MnZn3 [P63/mmc] was studied in r²SCAN, where its theoretical band gap Eg equals 0.0 eV.
Within r²SCAN, Zr3NbNi2 [Fd-3m] is found to have a theoretical band gap Eg of 0.0 eV.
LiLa2O2(AsO4) [P2/c] was studied in HSE06, where its theoretical band gap Eg equals 5.5 eV.
LiWRuRh [F-43m] was studied in HSE06, where its theoretical band gap Eg equals 0.0 eV.
Cs3Rb5(SH)4I4 [P4] was studied in HSE06, where its theoretical band gap Eg equals 4.3 eV.
Within GGA-PBEsol, Pd4Ag3Cd [I4/mmm] is found to have a theoretical band gap Eg of 0.0 eV.
Within HSE06, Ga3N2O2F11 [P-1] is found to have a theoretical band gap Eg of 5.1 eV.
Within r2SCAN+rVV10, HgMoAs2Se2 [P3m1] is found to have a theoretical band gap Eg of 0.6 eV.
Hg2GeTe4 [I-42m] was studied in HSE06, where its theoretical band gap Eg equals 1.1 eV. Experimentally, Hg2GeTe4 (I-4) has a band gap of 0.4 eV (polycrystal, Goldsmid-Sharp estimate from the measured Seebeck maximum).
magnesium bismuthate (Bi2MgO6) [P42/mnm] was studied in HSE06, where its theoretical band gap Eg equals 1.1 eV. Measurements on it find an optical gap of 1.61 eV (diffuse reflectance).
Within HSE06, Na2BiAsS4 [P1] is found to have a theoretical band gap Eg of 1.6 eV.
Within optB86b-vdW, CuSi2 [Cmce] is found to have a theoretical band gap Eg of 0.0 eV.
Within r²SCAN, BaZnSnWO6 [R3m] is found to have a theoretical band gap Eg of 2.6 eV.
ZnGa2GeP4 [I-4] was studied in evGW0, where its theoretical band gap Eg equals 1.9 eV.
Within DD-r2SCANH with spin-orbit coupling, GaAlSi2As2 [P3m1] is found to have a theoretical band gap Eg of 1.6 eV.
Within r²SCAN, Rb4CuCdSnSb [Pmma] is found to have a theoretical band gap Eg of 0.6 eV.
Mg2CdCl6 [C2/m] was studied in HSE06+D3, where its theoretical band gap Eg equals 5.7 eV.
ScGaNb2O8 [Cm] was studied in HSE06, where its theoretical band gap Eg equals 4.9 eV.
Within r²SCAN, Fe4Ni3 [P-1] is found to have a theoretical band gap Eg of 0.0 eV.
Within HSE06, Ra7Th(BO3)6 [R-3] is found to have a theoretical band gap Eg of 5.3 eV.
Within r²SCAN, Y3InRh4O12 [Pmc21] is found to have a theoretical band gap Eg of 1.3 eV.
Within HSE06, Gd9Ti6NbO28 [R-3m] is found to have a theoretical band gap Eg of 4.4 eV.
Ca3Ta2Nb2O8F2 [P21/m] was studied in HSE06, where its theoretical band gap Eg equals 2.0 eV.
Within HSE06, NaLu3Si2O9 [P21/c] is found to have a theoretical band gap Eg of 5.7 eV.
Ga2Al4O9 [P-3c1] was studied in HSE06, where its theoretical band gap Eg equals 6.6 eV.
TiRuP4 [P2/m] was studied in HSE06, where its theoretical band gap Eg equals 0.0 eV.
Cd3ZnSe4 [P-43m] was studied in HSE06, where its theoretical band gap Eg equals 1.7 eV.
Within r²SCAN, CsHf3Bi4Te [P6/mmm] is found to have a theoretical band gap Eg of 0.0 eV.
Within r²SCAN, Cs6GaO3 [Immm] is found to have a theoretical band gap Eg of 0.0 eV.
Within HSE06, MgNi3O7 [P-1] is found to have a theoretical band gap Eg of 2.7 eV.
Na2HgCd3Te5 [P-1] was studied in r²SCAN, where its theoretical band gap Eg equals 1.8 eV.
Within evGW0, WMoO6 [Pm] is found to have a theoretical band gap Eg of 3.4 eV.